Computed values

crystal & space group & system & functional & remark & result & expt. \\
\hline
ordered W0.75Mo0.25O3 & Amm2 & - & PBE & doubtful: it includes the strain energy of another functional's geometry & formation energy -2.1 eV/atom & - \\
GeSiO4 & P63 & -1.5% biaxial strain in the (0001) plane & MACE-MPA-0 (machine-learned potential) & - & energy relative to the unstrained cell 1.814 meV/atom; mean in-plane stress, positive in tension -1.159 GPa & - \\
Ta6CN2 & C2/m & - & PBEsol & - & volume 13 Å³/atom & - \\
YAuO2 & P63/mmc & +3% biaxial strain parallel to (0001), zero out-of-plane strain & PBE & - & calculated band gap 2.8 eV & - \\
Mo2SeTe3 & - & sheet & PBEsol & doubtful & ionization energy 4.9 eV & - \\
ordered W0.6Mo0.4C & Cm & - & SevenNet-0 (machine-learned potential) & - & bulk modulus 375 GPa & - \\
LaTiO2Te & P4/mmm & - & SevenNet-0 (machine-learned potential) & - & lowest optical phonon at the zone centre (negative if imaginary) -416.2 cm⁻¹ & - \\
calcite-type vanadium borate & R-3c & - & LDA & - & net magnetic moment 0.4 μB/atom & saturation moment per atom 0.362 μB (single crystal, static magnetisation) \\
ordered Si2.5Ge0.5N4 & Cc & - & PBE & - & volume 11 Å³/atom & - \\
Sm2Co18Si4C3 & C2/m & - & PBE & - & lattice constant a 11.74 Å; lattice constant b 9.880 Å; lattice constant c 6.383 Å; β of the conventional cell 122.6 ° & - \\
Ag3Cu3Sn2 & Pm & (100) in-plane biaxial strain of -2% & PBE & - & volume 17 Å³/atom & - \\
ordered MoS0.5Te1.5 & P-3m1 & (0001) in-plane biaxial strain of -1.5% & LDA & doubtful: so small a gap may close between the k-points & calculated band gap 0.0 eV & - \\